{"compound": "CuAu-ordered AlGaAs2", "space_group": "P-4m2", "method": "r2SCAN+rVV10", "volume per atom [Å³ per atom]": 23}
{"compound": "Cu3YBa2O8", "space_group": "P4/mmm", "system": "biaxial ε∥ = -1%, (001) plane", "method": "PBE", "volume per atom [Å³ per atom]": 13}
{"compound": "AlPtW6", "space_group": "P-4m2", "method": "PET-OMat-S (machine-learned potential)", "minimum optical phonon frequency ω_min at the Γ point (imaginary modes negative) [cm^-1]": 58.46}
{"compound": "sodium bismuth sulfide", "space_group": "R-3m", "system": "biaxial ε∥ = -0.5%, (0001) plane", "method": "PBE", "calculated direct gap Eg,dir [eV]": 1.651, "expt.": "NaBiS2 (alloy, Fm-3m): band gap = 1.4 eV (nanostructure, optical absorption)"}
{"compound": "2H-tungsten diselenide", "system": "biaxial ε∥ = +2%, (0001) plane", "method": "PBE+D3(BJ)", "cell length a [Å]": 3.343, "unit-cell edge length c [Å]": 12.68, "theoretical density [g/cm3]": 9.251, "mean nearest-neighbour distance [Å]": 2.546, "shortest Se–neighbor distance in the first coordination shell [Å]": 2.546, "distance from Se to its farthest first-shell neighbor [Å]": 2.546, "expt.": "unstrained WSe2 (hexagonal, P63/mmc): a = 3.29, c = 12.95 Å, density = 9 g/cm³"}
{"compound": "CoTa2", "space_group": "I4/mcm", "method": "PBEsol", "density of electronic states g(E) within roughly 0.2 eV on either side of the Fermi level [states/eV per atom]": 0.822, "direction-averaged Drude plasma frequency [eV]": 3.744, "free-carrier plasma energy in the ab plane [eV]": 3.772, "bare c-axis plasma frequency ωp,c [eV]": 3.688, "(ρλ)_avg over directions [10⁻¹⁶ Ω m²]": 12.38, "ab-plane ρ × λ [10⁻¹⁶ Ω m²]": 12.40}
{"compound": "TiO2", "space_group": "P3221", "system": "+2.4% biaxial strain in the (0001) plane, other dimensions held", "method": "r2SCAN", "remark": "doubtful", "electron effective mass [m₀]": 1.19, "expt.": "unstrained TiO2 (anatase, I41/amd): electron mass = 1 m_e (smallest effective mass, slightly oxygen-deficient)"}
{"compound": "MoTiCN", "space_group": "R3m", "method": "LDA", "volume per atom [Å³ per atom]": 10}
{"compound": "WGe", "space_group": "P213", "method": "MACE-MPA-0 (machine-learned potential)", "volume per atom [Å³ per atom]": 16}
{"compound": "lutetium trifluoride", "space_group": "P-3c1", "system": "ε_[0001] = +3.6%, uniaxial", "method": "PBE+D3", "calculated VBM–CBM gap [eV]": 8.1}
{"compound": "PbGeSi2O8", "space_group": "C2", "method": "PBEsol", "volume per atom [Å³ per atom]": 15}
{"compound": "MnFe3Pt2Pd2", "space_group": "Pmmm", "system": "+2.4% uniaxial strain along [100], other dimensions held", "method": "PBEsol", "mean nearest-neighbour distance [Å]": 2.643, "shortest Mn–neighbor distance in the first coordination shell [Å]": 2.611, "distance from Mn to its farthest first-shell neighbor [Å]": 2.692}
{"compound": "rock-salt titanium mononitride", "system": "biaxial ε∥ = -1%, (110) plane", "method": "MEAM (force field)", "volume per atom [Å³ per atom]": 9, "expt.": "unstrained TiN (Fm-3m): volume = 9.51 Å³/atom (diffraction)"}
{"compound": "CuAu-ordered AlGaN2", "space_group": "P-4m2", "method": "SCAN", "volume per atom [Å³ per atom]": 11}
{"compound": "α-iron disilicide", "system": "ε_[100] = +1.5%, uniaxial", "method": "LAK", "volume per atom [Å³ per atom]": 12, "expt.": "unstrained FeSi2 (P4/mmm): volume = 12.88 Å³/atom (diffraction)"}
{"compound": "magnesium germanium nitride", "space_group": "P3m1", "system": "biaxial ε∥ = -2.25%, (0001) plane", "method": "GW (G₀W₀@PBE)", "calculated VBM–CBM gap [eV]": 1.5, "expt.": "MgGeN2 (Pna21): band gap = 4.28 eV (film, optical transmittance)"}
{"compound": "BaSrZr2O6", "space_group": "P4/mmm", "system": "+3.6% biaxial strain in the (001) plane", "method": "GLLB-SC", "calculated direct gap Eg,dir [eV]": 6.193}
{"compound": "RuNiCuAl3", "space_group": "P3m1", "method": "TPSS", "remark": "doubtful: it includes the strain energy of another functional's geometry", "heat of formation [eV/atom]": -0.5}
{"compound": "Ti3VSi2Ge2", "space_group": "Pmmm", "method": "PBEsol", "heat of formation [eV/atom]": -0.5}
{"compound": "ScAl2BN4", "space_group": "P3m1", "method": "r2SCAN", "calculated direct gap Eg,dir [eV]": 2.745}
{"compound": "SnBi2Te4", "system": "sheet, on the lattice of GeBi2Te4", "method": "HSE06@PBE", "calculated VBM–CBM gap [eV]": 1.0}
{"compound": "BiLiCa", "space_group": "P4/nmm", "method": "RPBE+D3", "remark": "doubtful", "electron effective mass [m₀]": 0.65}
{"compound": "Nb2TaPO10", "space_group": "Pm", "method": "TPSS", "remark": "doubtful", "electron effective mass [m₀]": 1.37}
{"compound": "NbW3S8", "space_group": "P-6m2", "method": "LDA", "calculated VBM–CBM gap [eV]": 0.0}
{"compound": "ZnPb2O3", "system": "sheet", "method": "PBE", "VBM depth below vacuum [eV]": 4.1}
{"compound": "RuTiSr2O6", "space_group": "P4/mbm", "method": "PBE", "net spin moment [μB per atom]": 0.2}
{"compound": "Pt4S5Te2Se", "system": "2D form, using the Sn4S5Te2Se cell parameters", "method": "PBE", "remark": "doubtful", "E_vac − E_CBM [eV]": 4.3}
{"compound": "GaAl4N5", "space_group": "R3m", "system": "biaxial ε∥ = +0.8%, (0001) plane", "method": "PBEsol", "strain perpendicular to the (0001) plane [%]": -0.306}
{"compound": "Hg4S2TeSe", "space_group": "P-4m2", "system": "biaxial ε∥ = +2.4%, (110) plane", "method": "CHGNet 0.3.0 (machine-learned potential)", "volume per atom [Å³ per atom]": 30}
{"compound": "Ba2Na2H3F3", "space_group": "P-4m2", "method": "PBEsol+D3(BJ)", "remark": "doubtful", "electron effective mass [m₀]": 0.97}
{"compound": "Ti8C5", "space_group": "R-3m", "system": "(0001) in-plane biaxial strain of -2.25%, no out-of-plane cell relaxation", "method": "MACE-MPA-0 (machine-learned potential)", "total energy per atom referenced to zero strain [meV per atom]": 19.28, "⟨σ∥⟩ (tension positive) [GPa]": -11.65}
{"compound": "Ir2MoZrSi2", "space_group": "Pmc21", "method": "revTPSS", "volume per atom [Å³ per atom]": 15}